palladium, slab model of the (10-10) surface, with a thickness of about 9 Å
functional: PBE
calculated band gap: 0.00 eV

w-boron nitride in P63mc
functional: PBEsol
calculated band gap: 4.98 eV
experiment: BN (phase not stated): band gap = 6.4 eV (300 K, indirect)

Ta2YLa5O14 in C2/m
functional: HSE06@PBE
calculated band gap: 5.25 eV

(001) CrB-type NiZr surface, 6.1-Å-thick slab
functional: PW91
calculated band gap: 0.00 eV
experiment: bulk NiZr (CrB type, Cmcm): band gap = 0 eV (a metal, no gap)

InBi2SbS2Te4 in Pm, 2D sheet, 3-layer slab
functional: LDA
calculated band gap: 0.29 eV

yttrium monochloride, 2D sheet
functional: r²SCAN
calculated band gap: 0.00 eV

(11-20) barium disilicide surface in P6/mmm, 12.3-Å-thick slab
functional: r2SCAN+SOC
calculated band gap: 0.00 eV
experiment: bulk BaSi2 (orthorhombic, BaSi2 type, Pnma): band gap = 1.3 eV (300 K, indirect; one of two listed values)

WIn6O12 in R-3
functional: PBE0
calculated band gap: 4.40 eV

(001) rocksalt lutetium bismuthide surface in Fm-3m, 12.5-Å-thick slab
functional: LDA
calculated band gap: 0.00 eV
experiment: bulk LuBi (Fm-3m): band gap = 0 eV (metallic, no gap)

(010) Al2GeSiO7 surface in Cm, 11.8-Å-thick slab
functional: PBE
calculated band gap: 2.83 eV

SnZrPbBaO6 in F-43m
functional: HSEsol
calculated band gap: 4.34 eV

rocksalt magnesium oxide
functional: GW (G0W0 from PBEsol)
calculated band gap: 6.94 eV
experiment: band gap = 7.8 eV (direct)

Na2SbNbO6 in R-3
functional: PBE0
calculated band gap: 4.73 eV

GeSc2S4 in I-4m2
functional: r2SCAN0
calculated band gap: 2.25 eV

wurtzite AlN in P63mc
functional: GW (G0W0 from PBE)
calculated band gap: 5.58 eV
experiment: band gap = 6.2 eV (2H, 300 K)

Mg2SrBa3P3Cl3 in Cm
functional: PBEsol
remark: doubtful: the gap is so narrow that the bands may be crossed or inverted
calculated band gap: 0.13 eV

InGaAlP3 in P3m1
functional: r²SCAN
calculated band gap: 1.57 eV

CoTa2 in I4/mcm
functional: LDA
calculated band gap: 0.00 eV
experiment: band gap = 0 eV (C16, a metal, no gap)

(10-10) wurtzite Si0.5Ge0.5 surface, film thickness: 10.2 Å, termination: H
functional: PBE
calculated band gap: 0.83 eV
experiment: Si0.5Ge0.5 (alloy, amorphous): optical gap = 1.45 eV (film, hydrogenated a-Si,Ge:H, about 50 at.% Ge, glow discharge, Tauc plot)

beta-TaNO in P21/c, (001) surface, 10.1 Å film
functional: HSE06@PBE
calculated band gap: 3.05 eV
experiment: bulk TaNO (P21/c): band gap = 2.5 eV (approximate value)

NiCo2Fe3 in P4/mmm
functional: LDA (VWN)
calculated band gap: 0.00 eV

(11-20) TiIn2MgN4 surface in P-6m2, 8.8-Å-thick slab
functional: HSE06
calculated band gap: 1.22 eV

GeSb2SeTe3 in R3m
functional: HSE06
remark: doubtful: the step to a band edge, which was taken from another method's bands, may not hold here
calculated band gap: 0.40 eV

GeSi3 in C2/m
functional: RPBE
calculated band gap: 0.60 eV

germanium dioxide in P63/mmc
functional: HSEsol
calculated band gap: 4.89 eV
experiment: GeO2 (rutile, P42/mnm): band gap = 4.68 eV (10 K, optical absorption)

(11-20) CuPt-ordered GaAs0.5Sb0.5 surface, 6.3-Å-thick slab
functional: r²SCAN
calculated band gap: 0.16 eV
experiment: bulk GaAs0.5Sb0.5 (alloy, F-43m): band gap = 0.81 eV

NbW3C4 in Pm-3m
functional: LDA
calculated band gap: 0.00 eV

(11-20) Al2GaAsSb2 surface in P3m1, 8.6-Å-thick slab
functional: HSE06@PBE
calculated band gap: 1.40 eV

NbRu2Ti in Fm-3m, (110) surface, 8.7 Å film
functional: r²SCAN
calculated band gap: 0.00 eV

BeO in P42/mnm
functional: HSEsol
calculated band gap: 8.96 eV
experiment: BeO (wurtzite, P63mc): band gap = 10.6 eV

rocksalt scandium nitride
functional: HSE06
calculated band gap: 0.90 eV
experiment: band gap = 0.9 eV

SnPbO2 in P4mm
functional: PBEsol
calculated band gap: 0.62 eV